KO3 (I4/mcm): calculated and measured properties

Lattice constant a
- calculated, PBE: 8.835 Å
- lab: 8.636 Å (253 K, diffraction)

Formation energy
- calculated, r2SCAN: -0.67 eV/atom
- calculated, PBEsol: -0.687 eV/atom
- calculated, r²SCAN+rVV10: -0.718 eV/atom
- calculated, SevenNet-l3i5 (machine-learned potential): -0.647 eV/atom
- calculated, r²SCAN+U: -0.781 eV/atom
- lab: -260.2 kJ/mol, or -0.6742 eV/atom (formation enthalpy, 298 K)
- lab: -259.8 kJ/mol, or -0.6732 eV/atom (formation enthalpy, powder)

Volume
- calculated, r²SCAN+rVV10: 15.84 Å³/atom
- calculated, PBE: 17.47 Å³/atom
- calculated, r2SCAN: 16.38 Å³/atom
- calculated, SevenNet-l3i5 (machine-learned potential): 17.59 Å³/atom
- calculated, PBEsol: 16.49 Å³/atom
- calculated, r²SCAN+U: 16.38 Å³/atom
- lab: 16.35 Å³/atom (diffraction)
- lab: 16.64 Å³/atom (253 K, diffraction)